Simulation summary

PBEsol gives YVO3 in Imma a length of lattice vector a of 5.362 Å, a unit-cell edge length b of 7.682 Å, a cell parameter along the c axis of 5.360 Å, a ρ of 5.651 g/cm3, a nearest-neighbor distance averaged over all atoms of 2.019 Å and a d_min(O–first shell) of 1.960 Å. PBEsol gives Pb4SSe2Te in C2/m (+1% uniaxial strain along [010]) a length of lattice vector a of 14.33 Å, a unit-cell edge length b of 4.383 Å, a cell parameter along the c axis of 7.480 Å, a ρ of 8.217 g/cm3, a nearest-neighbor distance averaged over all atoms of 3.035 Å and a d_min(Se–first shell) of 3.057 Å. PBEsol predicts that LaCo2As2 in I4/mmm (-1.5% biaxial strain in the (001) plane) has a length of lattice vector a of 3.966 Å, a cell parameter along the c axis of 10.57 Å, a ρ of 8.121 g/cm3, a nearest-neighbor distance averaged over all atoms of 2.478 Å, a d_min(As–first shell) of 2.306 Å and a longest As bond length in the first coordination shell of 2.306 Å. When unstrained LaCo2As2 (I4/mmm) is measured, a = 4.054 Å (295 K, powder X-ray diffraction). PBEsol predicts that RuCo in Pm (-0.75% biaxial strain in the (001) plane) has a length of lattice vector a of 4.406 Å, a unit-cell edge length b of 2.562 Å, a cell parameter along the c axis of 8.474 Å, a ρ of 11.29 g/cm3, a nearest-neighbor distance averaged over all atoms of 2.509 Å and a d_min(Ru–first shell) of 2.511 Å. PBE gives HfWO4 in Pmn21 (at 2 GPa) a length of lattice vector a of 3.022 Å, a unit-cell edge length b of 9.790 Å, a cell parameter along the c axis of 4.890 Å, a ρ of 9.786 g/cm3, a nearest-neighbor distance averaged over all atoms of 2.015 Å and an average W-site bond length (6 nearest neighbors) of 2.054 Å. PBE predicts that Cs2Mg5V2Sn in I4/mmm has a length of lattice vector a of 4.673 Å and a cell parameter along the c axis of 30.76 Å. PBEsol predicts that Ba2BiTaS6 in Fm-3m (at 4 GPa) has a length of lattice vector a of 9.963 Å, a ρ of 5.755 g/cm3, a nearest-neighbor distance averaged over all atoms of 2.628 Å, a d_min(S–first shell) of 2.374 Å, a longest S bond length in the first coordination shell of 2.607 Å and a volumetric strain of -5.044 %. PBEsol gives Mg2LaTe3F in P-6m2 (+1.6% biaxial strain in the (0001) plane) a length of lattice vector a of 4.290 Å, a cell parameter along the c axis of 11.11 Å, a ρ of 5.529 g/cm3, a nearest-neighbor distance averaged over all atoms of 2.823 Å, a d_min(Mg–first shell) of 2.953 Å and a longest Mg bond length in the first coordination shell of 2.996 Å. PBEsol predicts that TiTaN2 in P4/mmm (+1% biaxial strain in the (001) plane) has a length of lattice vector a of 3.078 Å, a cell parameter along the c axis of 4.271 Å, a ρ of 10.54 g/cm3, a nearest-neighbor distance averaged over all atoms of 2.135 Å, a d_min(Ta–first shell) of 2.135 Å and a longest Ta bond length in the first coordination shell of 2.176 Å. PBE gives Ir2Cu3Al3 in P-6m2 (at 2 GPa) a length of lattice vector a of 4.202 Å, a cell parameter along the c axis of 7.656 Å, a ρ of 9.305 g/cm3, a nearest-neighbor distance averaged over all atoms of 2.462 Å, a d_min(Al–first shell) of 2.426 Å and a longest Al bond length in the first coordination shell of 2.765 Å. PBEsol predicts that SrFeCO2 in P4/mmm has a length of lattice vector a of 3.988 Å, a cell parameter along the c axis of 3.617 Å, a ρ of 5.413 g/cm3, a nearest-neighbor distance averaged over all atoms of 2.059 Å, a d_min(Sr–first shell) of 2.692 Å and a longest Sr bond length in the first coordination shell of 2.820 Å. rev-vdW-DF2 gives MgPb3O4 in I4mm (+2.25% biaxial strain in the (001) plane) a length of lattice vector a of 5.821 Å, a ρ of 7.558 g/cm3, a nearest-neighbor distance averaged over all atoms of 2.158 Å, a d_min(Pb–first shell) of 2.363 Å, a longest Pb bond length in the first coordination shell of 2.374 Å and a strain perpendicular to the (001) plane of -4.262 %.